## Ba₃Pb₂O₇ [I4/mmm, tetragonal]
PET-OMat-S (machine-learned potential) results
shear modulus (Hill average): 53.01 GPa
Young's modulus (Hill average): 133.0 GPa
elastic constant C11: 167.1 GPa
elastic constant C12: 42.79 GPa
elastic constant C13: 54.34 GPa
elastic constant C33: 177.5 GPa

## diamond-structure Si, under an applied pressure of 8 GPa
PET-MAD-S 1.6 (machine-learned potential) results
shear modulus (Hill average): 57.82 GPa
Young's modulus (Hill average): 150.3 GPa
elastic constant C11: 179.2 GPa
elastic constant C12: 98.33 GPa
elastic constant C44: 73.46 GPa
experiment: Si (Fd-3m): shear modulus = 66.6 GPa (isotropic aggregate from single-crystal elastic constants); Si (Fd-3m) at ambient pressure: Young's modulus = 165 GPa (bulk), C11 = 165.7 GPa (single crystal, 293 K, ultrasonic), C44 = 79.5 GPa (single crystal); Si (diamond, Fd-3m) at ambient pressure: C12 = 63.9 GPa (300 K)

## baddeleyite-type TiO₂ [P2₁/c, monoclinic]
PET-OMat-S (machine-learned potential) results
shear modulus (Hill average): 79.89 GPa
Young's modulus (Hill average): 201.9 GPa
Poisson's ratio (Hill average): 0.264
longitudinal speed of sound in a polycrystal: 7.497 km/s
transverse speed of sound in a polycrystal: 4.245 km/s
elastic Debye temperature: 653.0 K
experiment: TiO2 (P42/mnm): longitudinal speed of sound = 9.26 km/s (Voigt-Reuss-Hill average of measured elastic constants); TiO2 (rutile, P42/mnm): Young's modulus = 293 GPa, Poisson's ratio = 0.29, transverse speed of sound = 5.4 km/s (single crystal); TiO2 (tetragonal): shear modulus = 113 GPa (polycrystal, 293 K), Debye temperature = 760 K (single crystal)

## rock-salt PbTe [Fm-3m]
GGA-PBEsol results
shear modulus (Hill average): 27.40 GPa
Young's modulus (Hill average): 68.34 GPa
elastic constant C11: 126.5 GPa
elastic constant C12: 4.38 GPa
elastic constant C44: 14.94 GPa
experiment: shear modulus = 22.6 GPa, Young's modulus = 54.1 GPa (300 K, from measured sound speeds, ultrasonic pulse-echo), C11 = 107.95 GPa (altaite, 298 K), C12 = 7.7 GPa (altaite, 298 K), C44 = 13.43 GPa (altaite, 298 K)

## GdAg₃Si₂ [P6/mmm, hexagonal]
MACE-MPA-0 (machine-learned potential) results
shear modulus (Hill average): 31.18 GPa
Young's modulus (Hill average): 83.12 GPa
elastic constant C11: 117.7 GPa
elastic constant C12: 65.67 GPa
elastic constant C13: 60.07 GPa
elastic constant C33: 140.3 GPa

## KLi₂AuO₂ [Ama2, orthorhombic]
MACE-MPA-0 (machine-learned potential) results
shear modulus (Hill average): 6.46 GPa
Young's modulus (Hill average): 17.94 GPa
highest zone-centre vibration of the computed cell: 781.1 cm⁻¹
energy relative to the I4mm order: 128.2 meV/atom

## ErVC₂ [R3̄m, rhombohedral]
SevenNet-0 (machine-learned potential) results
shear modulus (Hill average): 84.55 GPa
Young's modulus (Hill average): 221.4 GPa
elastic constant C11: 293.5 GPa
elastic constant C12: 117.2 GPa
elastic constant C13: 145.0 GPa
elastic constant C33: 356.6 GPa

## PdFe [P3̄m1, trigonal]
EAM (force field) results
shear modulus (Hill average): 47.08 GPa
Young's modulus (Hill average): 127.7 GPa
elastic constant C11: 237.2 GPa
elastic constant C12: 145.5 GPa
elastic constant C13: 90.85 GPa
elastic constant C33: 215.8 GPa

## C [Ia3̄, cubic]
PET-OMat-S (machine-learned potential) results
shear modulus (Hill average): 528.9 GPa
Young's modulus (Hill average): 1093 GPa
energy relative to the R-3 structure: -111.1 meV/atom
Poisson's ratio (Hill average): 0.033
Vickers hardness (empirical estimate): 79.87 GPa
longitudinal speed of sound in a polycrystal: 17.59 km/s
experiment: C (diamond, Fd-3m): shear modulus = 536 GPa (isotropic-solid value), Young's modulus = 1000 GPa (type IIa), Poisson's ratio = 0.07 (298 K), hardness = 78.45 GPa, longitudinal speed of sound = 18000 m/s (average value)

## InScN₂ [P3m1, trigonal], lattice parameters set to InAlN₂ values
GGA-PBEsol results
shear modulus (Hill average): 28.33 GPa
Young's modulus (Hill average): 81.87 GPa
elastic constant C11: 307.2 GPa
elastic constant C12: 234.3 GPa
elastic constant C13: 214.0 GPa

## fcc Fe [Fm-3m]
SevenNet-l3i5 (machine-learned potential) results
remark: not the ground state
shear modulus (Hill average): 68.84 GPa
Young's modulus (Hill average): 174.0 GPa
elastic constant C11: 139.5 GPa
elastic constant C12: 114.6 GPa
elastic constant C44: 174.3 GPa
Poisson's ratio (Hill average): 0.264
experiment: Young's modulus = 120 GPa (austenite (fcc), 1185 K, dynamic technique), C11 = 154 GPa (fcc, 1428 K), C12 = 122 GPa (fcc, 1428 K), C44 = 77 GPa (γ (fcc), single crystal, 1428 K, adiabatic, approximate); Fe (Im-3m): Poisson's ratio = 0.29 (Armco iron); Fe (α, Im-3m): shear modulus = 82 GPa (293 K)

## CuPt-ordered In₂PAs
MACE-MPA-0+D3(BJ) (machine-learned potential) results
shear modulus (Hill average): 23.71 GPa
Young's modulus (Hill average): 63.41 GPa
elastic constant C11: 105.3 GPa
elastic constant C12: 48.94 GPa
elastic constant C13: 41.01 GPa
elastic constant C33: 111.5 GPa

## Al₄PAs₂Sb [P3m1, trigonal], lattice parameters set to Ga₄PAs₂Sb values
r²SCAN results
shear modulus (Hill average): 41.35 GPa
Young's modulus (Hill average): 104.8 GPa
elastic constant C11: 135.3 GPa
elastic constant C12: 49.83 GPa
elastic constant C13: 36.01 GPa

## Mo [Im3̄m, cubic]
CHGNet 0.3.0 (machine-learned potential) results
shear modulus (Hill average): 48.15 GPa
Young's modulus (Hill average): 136.9 GPa
elastic constant C11: 366.6 GPa
elastic constant C12: 254.4 GPa
elastic constant C44: 43.48 GPa
Poisson's ratio (Hill average): 0.422
experiment: shear modulus = 117 GPa (297 K), Young's modulus = 324 GPa (wire), C11 = 460 GPa (bcc), C12 = 172 GPa (cubic, single crystal, 298 K, adiabatic), C44 = 110 GPa (bcc, single crystal, 298 K), Poisson's ratio = 0.31 (polycrystal, arc-cast)

## InGaNSb [R3m, rhombohedral]
PET-OMat-S (machine-learned potential) results
shear modulus (Hill average): 21.14 GPa
Young's modulus (Hill average): 56.70 GPa
elastic constant C11: 89.19 GPa
elastic constant C12: 50.06 GPa
elastic constant C13: 36.41 GPa
elastic constant C33: 110.8 GPa

## LiYAuP₂ [Pmmm, orthorhombic]
PET-OMAD-S (machine-learned potential) results
shear modulus (Hill average): 37.50 GPa
Young's modulus (Hill average): 99.24 GPa
Poisson's ratio (Hill average): 0.323
longitudinal speed of sound in a polycrystal: 4.502 km/s
transverse speed of sound in a polycrystal: 2.301 km/s
elastic Debye temperature: 300.6 K